Calculated properties

optB88-vdW predicts that BaPtCdSn2 (Imm2, no. 44) has a calculated bandgap energy of 0.00 eV.
N12 gives LiCd2GaTe4 (I-42m) (at 6 GPa) a calculated bandgap energy of 1.63 eV.
HSE predicts that IrRh2Al3 (Cmmm, no. 65) has a calculated bandgap energy of 0.00 eV.
HSE06+D3 predicts that ZrS2 (P6_3mc, no. 186) (-3% biaxial strain in the (0001) plane) has a calculated bandgap energy of 1.54 eV. In experiments on unstrained ZrS2 (1T, P-3m1), the band gap is 1.7 eV.
DD-r2SCANH gives hexagonal Y2O3 (P-3m1, no. 164) (+2.4% biaxial strain in the (0001) plane) a calculated bandgap energy of 6.59 eV. Measurements on unstrained Y2O3 (cubic, Ia-3) find a band gap of 5.6 eV.
DFT-LDA predicts that FeCoB2 (Imm2, no. 44) has a calculated bandgap energy of 0.00 eV.
HSE gives Zr4C3O (Pm-3m, no. 221) a calculated bandgap energy of 0.00 eV.
HISS predicts that NbCu (P2/m) has a calculated bandgap energy of 0.00 eV.
GGA-PBEsol gives Li2Nb2Se3S (P3m1, no. 156) (+1.5% uniaxial strain along [11-20]) a calculated bandgap energy of 0.56 eV.
HSE gives Sc4In3N7 (R3m) (-4.5% uniaxial strain along [0001], other dimensions held) a calculated bandgap energy of 1.93 eV.
HSE gives SrAl5 (F-43m, no. 216) a calculated bandgap energy of 0.00 eV.
rev-vdW-DF2 predicts that SrZnAsF (P4/nmm, no. 129) has a calculated bandgap energy of 0.66 eV.
HSE gives KNaHgF6 (P312, no. 149) a calculated bandgap energy of 0.00 eV.
HSE predicts that Pb4GeSe3Te2 (R3m) (remark: doubtful: the cells may differ in a second way, such as a distortion that only some of them made, so their differences needn't come from the stated change) has a calculated bandgap energy of 0.61 eV.
r²SCAN gives TiV2CN2 (I4mm) a calculated bandgap energy of 0.00 eV.
HSE gives RbNa2Sc3S6 (Cm, no. 8) (on the lattice of RbNa2Sc3Se6) (remark: doubtful: a control may not isolate what it is meant to, or may not be quite as described) a calculated bandgap energy of 3.18 eV.